According to TASK, CoZrF6 (I4/m) has a maximum local spin moment of 2.825 Bohr magnetons.
According to HSE06, CdP2 (Pna2_1) (at 1 GPa) has a cell volume per atom of 23.1 Å^3/atom. As measured, CdP2 (Pna21) at ambient pressure has a volume of 23.07 Å³/atom (diffraction).